Calculations on YAlSe3 (R3m, No. 160) with HSE06+D3 yield a calculated direct gap Eg,dir of 2.816 eV.
With r2SCAN, we obtain for Nb2W2CN3 (Pmm2) (on the lattice of V2W2CN3) a density of states within about 0.2 eV of the Fermi energy of 0.248 states/eV per atom.
Calculations on KTlInBr3 (Imm2) with r2SCAN yield a ρ_calc of 4.514 g/cm^3, a ⟨dNN⟩ of 3.299 Å, a mean Tl–neighbor distance (6 nearest neighbors) of 3.342 Å and a mean In–neighbor distance (6 nearest neighbors) of 3.329 Å.
With PBEsol, we obtain for Ti2Sn (P63/mmc) (-1.5% biaxial strain in the (0001) plane) a density of states within about 0.2 eV of the Fermi energy of 0.589 states/eV per atom, a ΔE vs. the undeformed cell of 8.213 meV per atom and an avg. in-plane stress (+ = tension) of -5.180 GPa.
With PET-OMat-S (machine-learned potential), we obtain for La4Ni2Zn2BC (I4/mmm, No. 139) a highest zone-center phonon frequency of the computed cell of 743.7 cm⁻¹.
With RS-DDH, we obtain for CsRbLi2Hg2S4 (Cmm2, No. 35) a calculated electronic band gap of 4.2 eV.
Calculations on SrMn2As2 (P-3m1) with PBEsol+SOC (remark: not the ground state) yield a density of states within about 0.2 eV of the Fermi energy of 0.743 states/eV per atom, a max. atomic spin moment ms of 2.346 μB and a magnitude of the largest atomic orbital magnetic moment of 0.020 μB. In the lab, SrMn2As2 (trigonal CaAl2Si2-type, P-3m1) shows an ordered moment of 3.6 μB (for Mn, neutron diffraction).
With PBEsol, we obtain for Ca2AuP (R3m) (remark: doubtful: the gap is so narrow that the bands may be inverted) an effective mass of electrons of 0.46 m_0.
With BLYP+SOC, we obtain for FeCo3Pt2 (P2/m, No. 10) a density of states within about 0.2 eV of the Fermi energy of 1.110 states/eV per atom, a max. atomic spin moment ms of 2.686 μB and a magnitude of the largest atomic orbital magnetic moment of 0.073 μB.
With N12, we obtain for Li2Pd3Zn (P4/mmm, No. 123) a formation energy per atom of -0.5 eV per atom.
Calculations on MgSc2SiN4 (I-42m, No. 121) (at the lattice parameters of MgGa2SiN4) with PBEsol (remark: without LO-TO splitting) yield an ω_max(Γ) of 862 cm⁻¹.
Calculations on PtPd3 (Cmmm, No. 65) with OFR2 yield a density of states within about 0.2 eV of the Fermi energy of 1.978 states/eV per atom and a mean carrier speed at the Fermi energy of 2.709 10⁵ m/s.